r²SCAN+rVV10 run on rock-salt TiN (Fm-3m) finished: E_f = -2.02 eV atom⁻¹ [experimental value: formation enthalpy -334 kJ/mol]
revPBE+D3 run on elpasolite cesium sodium iron chloride finished: E_f = -1.68 eV atom⁻¹
AM05 run on hexagonal SrIn₂As₂ (P6₃/mmc) finished: E_f = -0.60 eV atom⁻¹
rVV10 run on orthorhombic caesium lead bromide (remark: it relaxed far from the starting structure) finished: E_f = -1.32 eV atom⁻¹
BEEF-vdW run on chalcopyrite manganese germanium diarsenide finished: E_f = -0.06 eV atom⁻¹
BEEF-vdW run on CdCl2-type iron dichloride finished: E_f = -0.88 eV atom⁻¹ [experimental value: formation enthalpy -342.67 kJ/mol (298 K)]
rev-vdW-DF2 run on δ-AuSn (P63/mmc) finished: E_f = -0.18 eV atom⁻¹ [experimental value: formation enthalpy -30.5 kJ/mol (hexagonal, 298 K)]
PBEsol run on cubic AlV₄S₈ (F4̄3m) finished: E_f = -1.06 eV atom⁻¹
HSE06 run on Ba3P3O10Cl (Pca21) finished: E_f = -2.84 eV atom⁻¹
optB88-vdW run on hexagonal trilithium nitride (P6/mmm) finished: E_f = -0.54 eV atom⁻¹ [experimental value: formation enthalpy -165 kJ/mol (298 K)]
optB88-vdW run on tetragonal HfAu₂ (I4/mmm) finished: E_f = -0.59 eV atom⁻¹
MACE-MPA-0 (a learned potential that was trained on PBE), at its own relaxed structure and not DFT's run on CsCl-type YIr finished: E_f = -0.78 eV atom⁻¹ [experimental value: formation enthalpy -132 kJ/mol (powder, direct synthesis calorimetry at 1473 K)]
rVV10 run on rhombohedral Li₃Al₂ (R3̄m) finished: E_f = -0.19 eV atom⁻¹
PBE+D3 run on CsCl-type YAu finished: E_f = -0.87 eV atom⁻¹
r²SCAN+rVV10 run on tetragonal ferrous telluride (P4/nmm) finished: E_f = -0.10 eV atom⁻¹
revPBE run on cementite (Fe3C) (Pnma) finished: E_f = 0.08 eV atom⁻¹ [experimental value: formation enthalpy 25.1 kJ/mol (298 K)]